DFT results

Compound, Symmetry, Method, Remark, Result, expt.
Pb4FeSb6S14, P21/c, HSE06+D3, D3 may have made this false; in its own antiferromagnetic order, net magnetic moment μ 0.00 μB per atom, -
CsCl-type AlFe, -, HSEsol, in its own antiferromagnetic order, net magnetic moment μ 0.00 μB per atom, -
NaMnF3, Pnma, r2SCANh, -, unit-cell edge length a 5.729 angstrom; lattice constant b 7.933 angstrom; c lattice constant 5.481 angstrom, "a = 5.747, b = 8.004, c = 5.548 Å (diffraction, on the paper's own axes)"
NaSmP2S6, P21/c, HSEsol, -, unit-cell edge length a 11.621 angstrom; lattice constant b 7.293 angstrom; c lattice constant 10.980 angstrom; lattice angle β 111.98 degrees, -
Fe2P, P-62m, DFT (r2SCAN), -, net magnetic moment μ 1.05 μB per atom, "net moment 0.98 μB/atom (by magnetisation measurements, on a single crystal)"
rock-salt SrS, Fm-3m, revPBE, -, computed band gap E_g 2.68 eV, band gap 4.3 eV (face-centred cubic)
orthorhombic Ba3Cs2O14P4, "P2_12_12_1, #19", HSEsol, -, E_f -2.81 eV per atom, -
Gd5Si3, P63/mcm, LAK, -, E_f -0.61 eV per atom, -
triclinic P4Ru, -, DFT (r2SCAN), -, E_f -0.53 eV per atom, -
trigonal Cl9Cs3Sb2, "P321, #150", rVV10, -, average volume per atom 32.3 Å³/atom, volume 33.68 Å³/atom (diffraction)
tetrahedrite Cu12S13Sb4, -, DFT (LDA), -, unit-cell edge length a 10.065 angstrom, "a = 10.327 Å (tetrahedrite, 298 K, X-ray diffraction)"
δ-NTa, "Fm-3m, #225", revTPSS, -, unit-cell edge length a 4.391 angstrom, a = 4.33 Å (powder)